Calculated properties

PBE0-1/3 gives Na2InGaSe4 (I-4) (at 1 GPa) a theoretical bandgap energy of 3.87 eV.

HSE gives Cd2MgS3 (I-4m2) (+1.5% uniaxial strain along [001], other dimensions held) a theoretical bandgap energy of 2.71 eV.

HSE predicts that NbTiN2 (Pmma) has a theoretical bandgap energy of 0.00 eV.

HSE predicts that PdV2N (P63/mmc) has a theoretical bandgap energy of 0.00 eV.

r²SCAN+D3(BJ) predicts that Zr3Se2Te4 (P-3m1) has a theoretical bandgap energy of 0.00 eV.

MS-PBEl predicts that ZnNi2Sc3 (P4/mmm) has a theoretical bandgap energy of 0.00 eV.

r²SCAN predicts that AgBC4N4 (P-43m) (-3% uniaxial strain along [001]) has a theoretical bandgap energy of 4.53 eV.

HSE predicts that Bi2InGa (R3m) has a theoretical bandgap energy of 0.00 eV.

HSE gives La3C (R-3m) (on the lattice of Y3C) a theoretical bandgap energy of 0.00 eV.

AM05 gives LuInOS (Cmme) a theoretical bandgap energy of 0.00 eV.

evGW@r²SCAN predicts that Al3GaN4 (R3m) (+2% biaxial strain in the (0001) plane) has a theoretical bandgap energy of 4.66 eV. Measurements on Al3GaN4 (alloy, P63mc) find a band gap of 5.2 eV (film, doped, 295 K, photoluminescence).

HSE gives CoCr3Nb2 (R-3m) a theoretical bandgap energy of 0.00 eV.

HSE gives Al2In2P3As (Amm2) (on the lattice of In2Al2P3Sb) a theoretical bandgap energy of 1.77 eV.

AM05 predicts that VGe2 (Fddd) has a theoretical bandgap energy of 0.00 eV.

HSE gives MgGeN2 (R3m) (+3% biaxial strain in the (10-10) plane) a theoretical bandgap energy of 1.15 eV. Experimentally, MgGeN2 (Pna21) has a band gap of 4.28 eV (film, optical transmittance).

HISS gives Ti2PtAg (P4/mmm) a theoretical bandgap energy of 0.00 eV.